Within PBEsol, LiAuSn2 (P-3m1) (under uniaxial strain of -0.5% in the [0001] direction) is found to have a near-Fermi-level density of states (DOS, window half-width ≈ 0.2 eV) of 0.353 states/eV per atom, an average Fermi velocity of 9.865 10⁵ m/s, a strain energy of 0.097 meV atom⁻¹ and an applied uniaxial stress (σ > 0 for tension) of -0.295 GPa.

Within PBEsol, HfTi3Si4 (Pm) ((001) in-plane biaxial strain of -2%) is found to have a near-Fermi-level density of states (DOS, window half-width ≈ 0.2 eV) of 0.299 states/eV per atom, a strain energy of 11.35 meV atom⁻¹ and a half-trace of the in-plane stress tensor (compression negative) of -6.059 GPa.

Within optB88-vdW, metallic silver (R-3m) (at 8 GPa) is found to have a near-Fermi-level density of states (DOS, window half-width ≈ 0.2 eV) of 0.272 states/eV per atom and an average Fermi velocity of 13.32 10⁵ m/s.

BaSrSi4 (I-4m2) ((001) in-plane biaxial strain of -0.75%) was studied in PBE, where its near-Fermi-level density of states (DOS, window half-width ≈ 0.2 eV) equals 0.287 states/eV per atom.

WMo (Cmme) ((001) in-plane biaxial strain of +0.8%) was studied in PBEsol, where its near-Fermi-level density of states (DOS, window half-width ≈ 0.2 eV) equals 0.551 states/eV per atom, its strain energy equals 3.018 meV atom⁻¹ and its half-trace of the in-plane stress tensor (compression negative) equals 3.787 GPa.

TaNbVC2 (R3m) (ε = +2.25% along [0001], all other strain components zero) was studied in r2SCAN, where its near-Fermi-level density of states (DOS, window half-width ≈ 0.2 eV) equals 0.393 states/eV per atom, its strain energy equals 8.634 meV atom⁻¹ and its applied uniaxial stress (σ > 0 for tension) equals 10.04 GPa.

Ag2CoSn (P4/nmm) (+1.2% shear strain between [001] and [110]) was studied in WC, where its near-Fermi-level density of states (DOS, window half-width ≈ 0.2 eV) equals 0.461 states/eV per atom.

HgAgBr2 (R3m) was studied in r2SCAN, where its near-Fermi-level density of states (DOS, window half-width ≈ 0.2 eV) equals 0.657 states/eV per atom and its average Fermi velocity equals 2.362 10⁵ m/s.

Within PBE+D3(BJ), SnSSe (R3m) is found to have a near-Fermi-level density of states (DOS, window half-width ≈ 0.2 eV) of 0.322 states/eV per atom and an average Fermi velocity of 5.571 10⁵ m/s.

Within SCAN, Fe2AlB2 (Cmmm) is found to have a near-Fermi-level density of states (DOS, window half-width ≈ 0.2 eV) of 0.189 states/eV per atom, a spin polarisation of the electronic states near the Fermi level of 27.07 % and a largest on-site spin moment of 1.547 μB. Measurements on it find an ordered moment of 1.22 μB (for Fe, 5 K, SQUID saturation magnetization per Fe atom).

Ta2NbSi6 (C222) was studied in rSCAN, where its near-Fermi-level density of states (DOS, window half-width ≈ 0.2 eV) equals 0.312 states/eV per atom.

InBe4Au3 (R3) was studied in r2SCAN, where its near-Fermi-level density of states (DOS, window half-width ≈ 0.2 eV) equals 0.212 states/eV per atom.

Within PBE+D3(BJ), vanadium trichloride (R-3) is found to have a near-Fermi-level density of states (DOS, window half-width ≈ 0.2 eV) of 0.946 states/eV per atom, a spin polarisation of the electronic states near the Fermi level of 100 % and a largest on-site spin moment of 1.851 μB.

TaWSe4 (P-6m2) was studied in PW91, where its near-Fermi-level density of states (DOS, window half-width ≈ 0.2 eV) equals 0.419 states/eV per atom.

Within WC, HgMnSe2 (R3m) (remark: doubtful) is found to have a near-Fermi-level density of states (DOS, window half-width ≈ 0.2 eV) of 0.045 states/eV per atom and a spin polarisation of the electronic states near the Fermi level of 43.13 %.

In2Pb (Fm-3m) was studied in RPBE (remark: doubtful), where its near-Fermi-level density of states (DOS, window half-width ≈ 0.2 eV) equals 0.272 states/eV per atom.

palladium monotelluride (R-3m) (fixed PtTe cell) was studied in rev-vdW-DF2, where its near-Fermi-level density of states (DOS, window half-width ≈ 0.2 eV) equals 0.522 states/eV per atom and its average Fermi velocity equals 7.331 10⁵ m/s.

Fe5Co3 (C2/m) (+2.4% biaxial strain in the (001) plane) was studied in PBEsol, where its near-Fermi-level density of states (DOS, window half-width ≈ 0.2 eV) equals 0.705 states/eV per atom, its spin polarisation of the electronic states near the Fermi level equals -46.43 %, its largest on-site spin moment equals 2.567 μB and its half-trace of the in-plane stress tensor (compression negative) equals 8.780 GPa.

Within PBEsol, ferrite (elemental iron) is found to have a near-Fermi-level density of states (DOS, window half-width ≈ 0.2 eV) of 0.949 states/eV per atom, an average Fermi velocity of 4.151 10⁵ m/s, a spin polarisation of the electronic states near the Fermi level of 44.62 %, a polycrystalline shear modulus in the Voigt-Reuss-Hill approximation of 101.2 GPa, a Young's modulus E in the Hill approximation of 262.4 GPa and an elastic stiffness c11 of 315.0 GPa. When Fe (Im-3m) is measured, the shear modulus is 82 GPa (polycrystal, electrolytic), the Young's modulus is 200 GPa (bcc, 298 K) and the C11 is 233 GPa (bcc, single crystal, 298 K).

Hf2Ta3C5 (R-3m) (under uniaxial strain of +0.5% in the [1-100] direction) was studied in RPBE, where its near-Fermi-level density of states (DOS, window half-width ≈ 0.2 eV) equals 0.257 states/eV per atom, its strain energy equals 0.427 meV atom⁻¹ and its applied uniaxial stress (σ > 0 for tension) equals 2.292 GPa.

Within vdW-DF-C09, PdNiSi2 (Pmn21) ((100) in-plane biaxial strain of -1%) is found to have a near-Fermi-level density of states (DOS, window half-width ≈ 0.2 eV) of 0.251 states/eV per atom.

ZrVWC2 (R3m) was studied in PBEsol, where its near-Fermi-level density of states (DOS, window half-width ≈ 0.2 eV) equals 0.335 states/eV per atom.

Within r2SCAN+rVV10, TaIrCo2 (P4/mmm) is found to have a near-Fermi-level density of states (DOS, window half-width ≈ 0.2 eV) of 0.616 states/eV per atom and an average Fermi velocity of 3.510 10⁵ m/s.

Ga2AlNSb2 (I-4m2) ((110) in-plane biaxial strain of +2%) was studied in LDA, where its near-Fermi-level density of states (DOS, window half-width ≈ 0.2 eV) equals 0.358 states/eV per atom.

Within r2SCAN, Ba2RuTaO6 (Fm-3m) is found to have a near-Fermi-level density of states (DOS, window half-width ≈ 0.2 eV) of 0.322 states/eV per atom, a spin polarisation of the electronic states near the Fermi level of -99.82 % and a largest on-site spin moment of 0.770 μB.

dinickel germanide (P63/mmc) was studied in PBEsol, where its near-Fermi-level density of states (DOS, window half-width ≈ 0.2 eV) equals 0.642 states/eV per atom.

IrRhNiAl3 (P4mm) was studied in LDA, where its near-Fermi-level density of states (DOS, window half-width ≈ 0.2 eV) equals 0.408 states/eV per atom.

WSnSe4 (P-6m2) was studied in LAK, where its near-Fermi-level density of states (DOS, window half-width ≈ 0.2 eV) equals 0.230 states/eV per atom.

Within WC, Pb4C3Ge (R3m) is found to have a near-Fermi-level density of states (DOS, window half-width ≈ 0.2 eV) of 0.216 states/eV per atom.

Within LDA, AgCuNiSn (F-43m) ((001) in-plane biaxial strain of +1.5%) is found to have a near-Fermi-level density of states (DOS, window half-width ≈ 0.2 eV) of 0.421 states/eV per atom and an average Fermi velocity of 7.932 10⁵ m/s.

yttrium dicarbide (I4/mmm) was studied in PBEsol, where its near-Fermi-level density of states (DOS, window half-width ≈ 0.2 eV) equals 0.394 states/eV per atom and its average Fermi velocity equals 5.944 10⁵ m/s.

Within SCAN, LaMnSi2 (Cmcm) ((100) in-plane biaxial strain of -3%) is found to have a near-Fermi-level density of states (DOS, window half-width ≈ 0.2 eV) of 0.292 states/eV per atom, a spin polarisation of the electronic states near the Fermi level of -18.40 % and a largest on-site spin moment of 2.145 μB. Experimentally, unstrained LaMnSi2 (TbFeSi2 type, Cmcm) has an ordered moment of 2.07 μB (for Mn, neutron diffraction).